Computed values

In the lab, CuInS2 (I-42d) at ambient pressure shows a highest zone-centre phonon of 328 cm⁻¹ (infrared spectroscopy).
Q: What does GGA-PBEsol give for chalcopyrite copper indium sulfide (under an applied pressure of 3 GPa) (remark: without LO-TO splitting)?
A: The highest Γ-point phonon frequency is 338 cm⁻¹.

Q: What does PBEsol on HSE06 bands with spin–orbit coupling give for Al2 In1 N4 Sc1 [P4̄m2] (+2.4% isotropic strain within the (001) plane)?
A: The spherically averaged electron mobility μn (300 K) is 842.4 cm2/V·s, the electron mobility (strain-plane average, 300 K) is 837.1 cm2/V·s, the μn (300 K, normal to strain plane) is 853.1 cm2/V·s, the μp at 300 K (isotropic average) is 35.01 cm2/V·s, the average hole mobility in the strained plane at 300 K is 39.82 cm2/V·s and the μp normal to the strained plane at 300 K is 25.39 cm2/V·s.

Q: What does r2SCAN+D3(BJ) give for Au2HPS4 [P1] (+3% biaxial strain in the (001) plane) (remark: without LO-TO splitting)?
A: The highest Γ-point phonon frequency is 2588 cm⁻¹.

Task: estimate the HSE result for HfZrTi2P2 [I4mm].
Answer: calculated bandgap 0.00 eV